DFT results

Q: What does LDA (VWN) give for AuCuSn2 (P-3m1, No. 164)?
A: The calculated band gap is 0.00 eV.

Q: What does PBEsol give for CsCl-type LuAu?
A: The density of states within about 0.2 eV of the Fermi level is 0.479 states/eV per atom, the mean Fermi velocity is 7.145 10⁵ m/s, the Drude plasma energy (mean over directions) is 5.902 eV and the resistivity times mean free path, ρλ (mean over directions) is 11.39 10⁻¹⁶ Ω m².

Q: What does r2SCAN give for Nb2AlC MAX phase (P63/mmc)?
A: The volume is 14.5 Å³ per atom.

Task: estimate the PBE result for cubic perovskite CsHgF3 (Pm-3m) (at 5 GPa).
Answer: mean electron mass 0.34 electron masses

Task: estimate the Stillinger-Weber (force field) result for ordered Zn0.25Cd0.75Se (Cm, No. 8).
Answer: bulk modulus 57 GPa

Task: estimate the PBE result for B2 RhAl (Pm-3m).
Answer: volume 13.6 Å³ per atom

Q: What does LDA give for InBr (Cmcm, No. 63) (on the lattice of InI)?
A: The hole mass (harmonic mean over directions) is 0.352 m_e.

Q: What does PBEsol give for TaRuRhAl (P4mm, No. 99)?
A: The resistivity times mean free path, ρλ (mean over directions) is 10.10 10⁻¹⁶ Ω m², the resistivity times mean free path, ρλ (in the basal plane) is 10.82 10⁻¹⁶ Ω m², the resistivity times mean free path, ρλ (along c) is 8.916 10⁻¹⁶ Ω m², the Poisson's ratio (Hill average) is 0.322, the longitudinal speed of sound in a polycrystal is 5.509 km/s and the transverse speed of sound in a polycrystal is 2.823 km/s.

Task: estimate the PET-MAD-S 1.6 (machine-learned potential) result for Sc3YN (Pm-3m).
Answer: elastic constant C11 74.04 GPa, elastic constant C12 76.11 GPa and elastic constant C44 52.98 GPa

Task: estimate the MACE-MPA-0 (machine-learned potential) result for TiRhCuAl (P4mm, No. 99).
Answer: energy of formation -0.56 eV per atom

Task: estimate the LDA result for wurtzite MgS (P63mc).
Answer: calculated band gap 3.35 eV

Task: estimate the MACE-MPA-0 (machine-learned potential) result for MgCNi3 (Pm-3m) (-2% biaxial strain in the (001) plane).
Answer: volume 10.8 Å³ per atom

Task: estimate the PBEsol result for KLiBr2 (P4/mmm).
Answer: density 2.970 g/cm³, mean distance to the nearest neighbour 3.061 Å, mean distance from Li to its 6 nearest neighbours 3.064 Å and mean distance from K to its 6 nearest neighbours 3.064 Å

Task: estimate the PET-OMat-S (machine-learned potential) result for La2Se3 (P-3m1, No. 164).
Answer: volume 30.5 Å³ per atom

Q: What does r2SCAN give for BaGe (Cmcm, No. 63)?
A: The volume is 33.1 Å³ per atom.
When BaGe (Cmcm) is measured, the volume is 32.45 Å³/atom (diffraction).

Q: What does PET-OMat-S (machine-learned potential) give for ZrS (P4/nmm, No. 129) (+2.25% shear strain between [100] and [001])?
A: The energy relative to the unstrained cell is 0.291 meV/atom and the shear stress is 0.148 GPa.

Task: estimate the r2SCAN result for B2 AgCd (+1.2% uniaxial strain along [111]).
Answer: volume 18.8 Å³ per atom
Experiment gives unstrained AgCd (Pm-3m) a volume of 18.46 Å³/atom (diffraction).

Q: What does PBE give for HfNb3C4 (Pm-3m, No. 221)?
A: The density of states within about 0.4 eV of the Fermi level is 0.333 states/eV per atom.

Task: estimate the r2SCAN result for NaTlO2 (R-3m, No. 166).
Answer: energy of formation -1.25 eV per atom

Task: estimate the PBE result for trigonal Mg3Sb2 (+3% biaxial strain in the (0001) plane, other dimensions held).
Answer: energy relative to the unstrained cell 15.18 meV/atom and mean in-plane stress, positive in tension 2.784 GPa

Q: What does LDA give for ordered NaI0.5Br0.5 (P4/mmm, No. 123)?
A: The bulk modulus is 23 GPa.

Task: estimate the PBEsol result for Ti (P6/mmm) (+0.75% shear strain between [11-20] and [0001]).
Answer: mean distance to the nearest neighbour 2.671 Å, shortest distance from Ti to its first shell of neighbours 2.607 Å and longest distance from Ti to its first shell of neighbours 2.967 Å

Q: What does r2SCAN give for GeSi3 (P-4m2) (-0.8% biaxial strain in the (001) plane)?
A: The energy relative to the unstrained cell is 1.472 meV/atom and the mean in-plane stress, positive in tension is -1.402 GPa.

Q: What does PBEsol give for SnGeSi4 (I-4m2, No. 119) (remark: without LO-TO splitting)?
A: The top optical phonon is 462 cm⁻¹.